Simulation summary

Crystal; Space group; System; Method; Remark; Volume [Å³ per atom]; measured
Pt6Y2B; Fm-3m, #225; -; PET-MAD-S 1.6 (machine-learned potential); -; 16; -
NbTa4C5; I4/m, #87; -; HISS; -; 11; -
GaInMgTe4; I-4, #82; -; PBEsol; -; 33; -
Sr5BaO6; C2/m, #12; -; PBEsol; -; 18; -
cubic tantalum carbide; -; -0.8% biaxial strain in the (001) plane; MACE-MPA-0 (machine-learned potential); -; 11; unstrained TaC (Fm-3m): volume 11.04 Å³/atom (diffraction)
LiNbO3-type zinc metagermanate; -; at 3 GPa; LDA; -; 9; -
Sr2As2O2Se3; C2/m, #12; -; MACE-MPA-0 (machine-learned potential); -; 23; -
NiRhSi3Ge; P2/m, #10; -; PET-OMat-S (machine-learned potential); -; 15; -
Ti4Mn3Rh; P4/mmm; -4.5% uniaxial strain along [110]; MACE-MPA-0 (machine-learned potential); -; 13; -
AsS2; C2/m; +1% uniaxial strain along [010]; rev-vdW-DF2; doubtful: the cell may not be fully relaxed; 23; -
Ga4Se3S; Cm, #8; Cm order with 44% unlike pairs; rVV10; -; 25; -
Ti2CSn; Ama2; -; r2SCAN; -; 19; -